Simulation summary

Calculations on TaSnS2Se2 (P-3m1) with HSE06 (remark: doubtful: it includes the strain energy of another functional's geometry) yield an enthalpy of formation of -0.62 eV atom⁻¹.

With PET-OMat-S (machine-learned potential), we obtain for ZnNi5 (P-62m) a bulk modulus K of 182 GPa.

With SevenNet-l3i5 (machine-learned potential), we obtain for AuCoRu6 (Pm-3, cubic) an atomic volume of 14.3 Å3/atom.

Calculations on Mn3W5 (I4/mmm, tetragonal) with HSE06 yield a total magnetic moment per atom of 0.66 μB/atom.

Calculations on Al2CrNb3Si2 (P3m1, trigonal) with LDA (remark: doubtful: it includes the strain energy of another functional's geometry) yield an enthalpy of formation of -0.04 eV atom⁻¹.

Calculations on AuW4GeC2 (P-6m2, hexagonal) with HSE06 yield an enthalpy of formation of 0.21 eV atom⁻¹.

With QSGW, we obtain for cubic Hf3N4 (I-43d, cubic) (+3% equibiaxial strain in (110), other strain components zero) a calculated minimum direct band gap of 2.125 eV. In experiments on unstrained Hf3N4 (I-43d), the band gap is 2.05 eV (soft X-ray absorption and emission spectroscopy).

Calculations on PbZr3C (Cmcm, orthorhombic) ((010) biaxial strain, ε = -0.8%) with PET-OMat-S (machine-learned potential) yield an energy relative to the unstrained structure of 1.221 meV/atom and a mean in-plane stress (negative in compression) of -1.235 GPa.

Calculations on InB3N4 (Cm, monoclinic) with rev-vdW-DF2 yield a Debye temperature from elastic wave velocities of 569.6 K.

Calculations on Ba2IrRhTa2F2 (P-4m2) with vdW-DF-cx yield a DOS within ~0.2 eV of EF of 0.807 states/eV per atom.

Calculations on Ag3AsO3 (R3c, rhombohedral) ((0001) biaxial strain, ε = -0.75%) with PBEsol yield an atomic volume of 13.7 Å3/atom.

Calculations on Bi2Ba5OTe (P4/mmm, tetragonal) with SevenNet-0+D3(BJ) (machine-learned potential) yield an atomic volume of 38.8 Å3/atom.

Calculations on PtRaCl6 (R-3m, rhombohedral) with SG4 yield a photon energy at which the absorption coefficient reaches 10 μm⁻¹ of 2.396 eV, a reflectivity at 589 nm of 21.72 %, a n at 589 nm of 2.737, an extinction coefficient k at 589 nm of 0.147, a n at 193 nm of 1.792 and an extinction coefficient k at 193 nm of 0.331.

With PBEsol, we obtain for SnMg2Rb4Si (Amm2, orthorhombic) (keeping the Cs4Mg2SnSi lattice) a Hill-averaged shear modulus GH of 5.00 GPa, an aggregate Young's modulus Y (VRH) of 12.62 GPa, a polycrystalline Poisson's ratio ν (Hill average) of 0.263, a longitudinal sound velocity vl (polycrystalline) of 2.445 km s⁻¹, a transverse sound velocity vt of the polycrystalline aggregate of 1.386 km s⁻¹ and a Debye temperature from elastic wave velocities of 131.1 K.

With PET-OMAD-S+D3(BJ) (machine-learned potential), we obtain for GaIn5Sb5As (P3m1, trigonal) ((0001) biaxial strain, ε = +1.5%) an atomic volume of 32.0 Å3/atom.

With MACE-MPA-0 (machine-learned potential), we obtain for Ni2TiSi6 (P-3m1, trigonal) (-3% equibiaxial strain in (0001), other strain components zero) an energy relative to the unstrained structure of 24.97 meV/atom and a mean in-plane stress (negative in compression) of -9.519 GPa.

With GFN1-xTB (tight binding), we obtain for Ga4N3P (Amm2, orthorhombic) a Hill-averaged shear modulus GH of 42.34 GPa, an aggregate Young's modulus Y (VRH) of 108.4 GPa, a polycrystalline Poisson's ratio ν (Hill average) of 0.280, a HV (empirical estimate) of 6.393 GPa, a longitudinal sound velocity vl (polycrystalline) of 5.415 km s⁻¹ and a transverse sound velocity vt of the polycrystalline aggregate of 2.992 km s⁻¹.

Calculations on CaBaGeS4 (P21/m, monoclinic) ([100] axis strained uniaxially by -1%) with PBEsol yield an electron effective mass of 0.71 mₑ.

Calculations on BiS (C2/m) with LDA yield a DOS within ~0.2 eV of EF of 0.234 states/eV per atom and an average vF of 4.666 10⁵ m/s.

Calculations on In2PAs (P-4m2, tetragonal) with r²SCAN yield an atomic volume of 27.1 Å3/atom.

With evGW0@r2SCAN, we obtain for SnAg2SrS3Se (P2, monoclinic) a calculated electronic band gap of 1.09 eV.

With PBEsol, we obtain for AgCuAl2S4 (I-42m) (at 10 GPa) an electron effective mass of 0.24 mₑ.

Calculations on SnWS4 (Pmmn, orthorhombic) with r²SCAN (remark: doubtful: it includes the strain energy of another functional's geometry) yield an enthalpy of formation of -0.35 eV atom⁻¹.

With GW (G₀W₀@PBE), we obtain for KH2PO3S (Cm, monoclinic) a calculated electronic band gap of 7.35 eV.